Simulation summary

ZrO2 (Pca21, No. 29), (100) surface, 5.3 Å film
functional: HSE06@PBE
remark: doubtful: the cells may differ in a second way, such as a distortion that only some of them made, so their differences needn't come from the stated change
calculated bandgap energy: 5.68 eV
measured: bulk ZrO2 (phase not stated): band gap = 5.8 eV (indirect)

GaAlN2 (P3m1), (11-20) surface, 6.3 Å film
functional: GGA-PBE
calculated bandgap energy: 2.16 eV

ordered Cs1.5K0.5LiLaCl6 (P-4m2, No. 115)
functional: HSE06@PBE
remark: doubtful: the result may have an error that comes from the set-up or the analysis
calculated bandgap energy: 8.26 eV

ordered CsIn0.5Al0.5Cl3 (Fm-3m, No. 225)
functional: HSE06
calculated bandgap energy: 3.44 eV

InGaNAs (R3m), (11-20) surface, 5.7 Å film
functional: r²SCAN
calculated bandgap energy: 0.52 eV

SrPtSi (P213, No. 198)
functional: AM05
calculated bandgap energy: 0.00 eV

TiO2 (Pnma), (010) surface, 3.8 Å film
functional: HSE03
calculated bandgap energy: 4.84 eV
measured: bulk TiO2 (anatase, I41/amd): band gap = 3.2 eV

GaSb, (110) surface, 8.6 Å film
functional: LDA
calculated bandgap energy: 0.45 eV
measured: bulk GaSb (zincblende, F-43m): band gap = 0.81 eV (4 K)

PbCdSeTe (Cm, No. 8)
functional: RPBE
calculated bandgap energy: 0.31 eV

alpha-MnTe (P63/mmc, No. 194), (11-20) surface, 6.3 Å film
functional: GGA-PBEsol
remark: not the ground state
calculated bandgap energy: 0.00 eV
measured: bulk MnTe (B8, P63/mmc): optical gap = 1.3 eV

K5NaSb2 (P3m1)
functional: LDA
calculated bandgap energy: 0.38 eV

SnSeS (Imma, No. 74), (110) surface, 13.3 Å film
functional: HSE06@PBE
calculated bandgap energy: 1.21 eV
measured: SnSeS (alloy, P-3m1): band gap = 1.59 eV (nanostructure, diffuse reflectance)